Computed values

Q: What does DD-RSH-CAM give for a neutral Br vacancy in Cs2KCrBr6 (Fm-3m) (30-atom cell) (remark: doubtful)?
A: The computed widest gap near the Fermi level is 3.860 eV.

Task: estimate the PET-MAD-S 1.6 (machine-learned potential) result for the (110) surface of CaY2Ru (P4/mmm) (12.0 Å film).
Answer: surface energy 0.88 J/m²

Q: What does r²SCAN+rVV10 give for a neutral Fe-on-Nb antisite in FeNb2B2 (P4/mbm) (supercell size: 30 atoms, reference: pure elements)?
A: The formation energy is 2.07 eV.

Task: estimate the HSE06 result for Ga2MoTi3 (P4/mmm).
Answer: density of states within about 0.2 eV of the Fermi level 0.363 states/eV per atom

Task: estimate the Stillinger-Weber (force field) result for ZnCd4SSe4 (R3m).
Answer: volume 26.0 Å³ per atom

Q: What does HSE06 give for Sn substituting for In in La2Ag4InGa3 (P-4m2) (1 in 4)?
A: The density of states within about 0.4 eV of the Fermi level is 0.478 states/eV per atom.

As measured, La2NBi (P4/nmm) has a = 4.806, c = 9.483 Å.
Task: estimate the r2SCAN result for La2NBi (P4/nmm).
Answer: lattice constant a 4.828 Å, lattice constant c 9.551 Å, density 7.470 g/cm³, mean distance to the nearest neighbour 2.629 Å and shortest distance between two atoms 2.269 Å

Q: What does optPBE-vdW give for a (11-20)-oriented slab of AgPt2 (approximately 12 Å thick, {110} in cubic notation, with copper replacing the outermost silver)?
A: The density of states within about 0.2 eV of the Fermi level is 1.162 states/eV per atom.

Task: estimate the PBEsol result for the (100) Ba2As surface (I4/mmm) (9.8 Å thin film).
Answer: density of states within about 0.2 eV of the Fermi level 0.680 states/eV per atom

Q: What does mTASK give for Bi at the Te position (site 1 of 2) in ZrAg2RbCsTe4 (P2) (1 out of 16) (remark: doubtful)?
A: The computed widest gap near the Fermi level is 1.129 eV.

Q: What does BEEF-vdW give for Ti3S5Te (P31m)?
A: The density of states within about 0.4 eV of the Fermi level is 0.347 states/eV per atom.

Task: estimate the HSE12s result for a neutral Al vacancy in Ag5Al (P4/mmm) (24-atom cell) (remark: doubtful).
Answer: density of states within about 0.4 eV of the Fermi level 0.269 states/eV per atom

Q: What does r2SCAN give for a neutral Ag-on-Co antisite in AgCo2Sc5 (Fmmm) (32 atoms per supercell)?
A: The mean outward shift of the defect site's first shell of neighbours is 0.123 Å and the largest shift of a host atom is 0.222 Å.

Task: estimate the r2SCAN result for Mo3N2 (R-3c).
Answer: volume 11.3 Å³ per atom

Q: What does LDA give for MoWSnSe3S3 (Cm)?
A: The density of states within about 0.4 eV of the Fermi level is 0.243 states/eV per atom.

Q: What does PBEsol give for a neutral La vacancy defect in Ni2LaMgSi2 (P-3m1) (supercell size: 24 atoms, reference: pure elements)?
A: The formation energy is 4.44 eV.